First-principles data

## orthorhombic Ba₂CdTe₃ (No. 62)
PBEsol results
calculated bandgap: 1.37 eV

## hexagonal ZrPo (No. 194), +1.5% strain along [1-100], no Poisson relaxation
LDA results
remark: doubtful
average band velocity magnitude at E_F: 3.119 10⁵ m/s

## tetragonal MnCo₂InN (No. 123)
MACE-MPA-0 (machine-learned potential) results
elastic constant C44: 81.03 GPa
ν_H: 0.292
speed of sound (longitudinal, polycrystalline): 5.795 km s⁻¹
transverse elastic wave velocity in the polycrystal: 3.143 km s⁻¹
Θ_D (elastic): 459.7 K

## Ca4GeTe2S3 (C2), -1.6% uniaxial strain along [100]
PBEsol results
atomic volume: 25.4 Å^3/atom

## monoclinic Ba₂SiTeSe₃ (No. 11)
PBEsol results
calculated direct band gap: 1.719 eV

## tetragonal Ba₂Sr₂Zn (No. 139)
LDA results
calculated bandgap: 0.00 eV

## tetragonal NbPt₃ (No. 139), biaxially strained by +1.2% in the (001) plane
r2SCAN results
a-axis lattice constant: 3.988 Å
lattice parameter c: 7.956 Å
density: 17.80 g/cc
nearest-neighbor distance averaged over all atoms: 2.816 Å
shortest bond length from Pt to its first coordination sphere: 2.816 Å
longest Pt–X distance (X = first-shell neighbor): 2.820 Å

## Bi4Ti3O12 (I4/mmm), at 2.5 GPa
HSE06 results
calculated bandgap: 3.04 eV
measured: Bi4Ti3O12 (phase not stated) at ambient pressure: band gap 3.1 eV

## tetragonal Hf₂NiRh (No. 123)
PBEsol results
remark: doubtful
average band velocity magnitude at E_F: 4.181 10⁵ m/s

## monoclinic PdPtCu₂O₄ (No. 10)
PBEsol+DMFT results
calculated bandgap: 0.00 eV

## YZn2AlGa (P2221)
PET-OMat-S (machine-learned potential) results
atomic volume: 18.5 Å^3/atom

## hexagonal UPdGe (No. 189)
SevenNet-0 (machine-learned potential) results
lowest zone-center optical phonon frequency (negative if imaginary): 34.72 cm^-1

## monoclinic In₂Al₅GaTe₄S₄ (No. 8), biaxially strained by +3.6% in the (100) plane
HSE06+D3 results
calculated direct band gap: 0.964 eV
E_strain: 19.46 meV atom⁻¹
average in-plane normal stress (+ tensile, − compressive): 3.021 GPa

## cubic ErPdAs (No. 216)
WC results
total magnetic moment per atom: 0.91 μ_B/atom

## monoclinic Rb₂Se₅ (No. 12), at the lattice parameters of K₂Se₅
HSE06 results
calculated direct band gap: 1.885 eV
reciprocal of the direction-averaged inverse hole effective mass: 0.489 m₀

## tetragonal CaRu₂BPb₂ (No. 123)
PBEsol results
elastic constant C33: 124.8 GPa
elastic constant C44: 23.20 GPa
ν_H: 0.304
speed of sound (longitudinal, polycrystalline): 4.166 km s⁻¹
transverse elastic wave velocity in the polycrystal: 2.211 km s⁻¹
Θ_D (elastic): 274.4 K

## trigonal chromium disulfide (No. 164)
HSE06 results
total magnetic moment per atom: 0.72 μ_B/atom

## tetragonal In₇NP₆ (No. 119)
PET-MAD-S 1.6+D3(BJ) (machine-learned potential) results
bulk modulus K: 75 GPa

## wurtzite zinc telluride (No. 186), +2% strain along [11-20], no Poisson relaxation
HSE06 results
calculated bandgap: 2.06 eV
measured: ZnTe (P63mc): band gap 2.3 eV (nanostructure, micro-photoluminescence of single nanowires at room temperature)

## tetragonal Mg₂SiTe₄ (No. 121)
evGW0@PBEsol results
calculated direct band gap: 3.219 eV

## orthorhombic copper(I) dicyanamide (No. 62), at 12 gigapascals
r2SCAN results
calculated direct band gap: 2.204 eV

## CeCo3B2 (P6/mmm)
LDA results
remark: doubtful: it includes the strain energy of another functional's geometry
E_f: -0.56 eV atom⁻¹

## cubic tin dioxide (No. 227)
LAK results
atomic volume: 15.0 Å^3/atom
measured: SnO2 (P42/mnm): volume 11.91 Å³/atom (diffraction)

## FeCo4Zn (C2/m)
PBEsol results
total magnetic moment per atom: 1.38 μ_B/atom

## monoclinic C₆FCl₂N₃O₆ (No. 5), at 1.5 gigapascals
r2SCAN+D3(BJ)-ATM results
remark: doubtful
reciprocal of the direction-averaged inverse hole effective mass: 3.946 m₀

## tetragonal Lu₂AsO₂ (No. 139)
r2SCAN results
E_f: -2.90 eV atom⁻¹

## tetragonal TaMnCoRh (No. 119)
PET-OMat-S (machine-learned potential) results
remark: doubtful: it relaxed to a cell whose proportions differ from the given one's by over 8%
atomic volume: 14.1 Å^3/atom

## Ti3MoCo2Si2Ge (Imm2)
MACE-MPA-0 (machine-learned potential) results
atomic volume: 13.9 Å^3/atom

## Ba2BO3Br (P321)
AM05 results
E_f: -2.71 eV atom⁻¹

## trigonal Mg₃HgZn₄Se₈ (No. 156), biaxially strained by -3% in the (0001) plane
BEEF-vdW results
E_strain: 14.22 meV atom⁻¹
average in-plane normal stress (+ tensile, − compressive): -2.961 GPa

## SnBrI (Pnma)
LAK results
remark: doubtful
reciprocal of the direction-averaged inverse hole effective mass: 0.607 m₀

## tetragonal Fe₅Co₄Mn (No. 123)
PBEsol results
calculated bandgap: 0.00 eV